Simulation summary

PbCdBr2I2 (C2/m) (+3.38% shear strain between [010] and [001]) was studied in r2SCAN+rVV10, where its theoretical smallest direct gap equals 3.225 eV.
Within r²SCAN, Zn4As2IBr (I-4) (-0.8% biaxial strain in the (100) plane) is found to have a theoretical smallest direct gap of 1.757 eV.
Within DD-r2SCANH, Ca3AlO4F (I4/mcm) (on the lattice of Sr3AlO4F) is found to have a theoretical smallest direct gap of 7.115 eV.
Within DD-r2SCANH, CsPb2F5 (I4/mmm) (+1.6% uniaxial strain along [100]) is found to have a theoretical smallest direct gap of 6.433 eV.
Within B3PW91, CS2 (R-3c) (at 4 GPa) is found to have a theoretical smallest direct gap of 3.530 eV.
NaSbS2 (C2/c) was studied in HSE (remark: doubtful: the result may owe much to the strain of another method's geometry), where its theoretical smallest direct gap equals 1.052 eV. When NaSbS2 (alloy, Fm-3m) is measured, the smallest direct gap is 2.0 eV (film, optical absorption).
Within r2SCAN0, In5As4Sb (R3m) (at 1 GPa) is found to have a theoretical smallest direct gap of 0.773 eV.
SrCO3 (R3m) was studied in DD-r2SCANH, where its theoretical smallest direct gap equals 8.668 eV.
Within HSE, HgCd4S2Te3 (R3m) is found to have a theoretical smallest direct gap of 0.457 eV.
Ba2CaPbTe4 (P2/m) was studied in HSE, where its theoretical smallest direct gap equals 2.569 eV.
Within HSE, CsMg4Bi3 (P4/mmm) is found to have a theoretical smallest direct gap of 1.275 eV.
Within HSE, CsScTe2 (R3m) is found to have a theoretical smallest direct gap of 2.059 eV.
Within HSE, MgTiO3 (C2/m) is found to have a theoretical smallest direct gap of 5.641 eV. Measurements on MgTiO3 (geikielite, R-3) find a band gap of 3.7 eV.
wurtzite CdSe was studied in GW (G0W0 from PBEsol), where its theoretical smallest direct gap equals 1.220 eV. Experiment gives it a band gap of 1.75 eV (hexagonal).
Sr2Ag2PAs (P-6m2) was studied in HSE12+SOC, where its theoretical smallest direct gap equals 0.771 eV.
LiLu2TaO6 (P21/c) was studied in DFT-LDA, where its theoretical smallest direct gap equals 4.104 eV.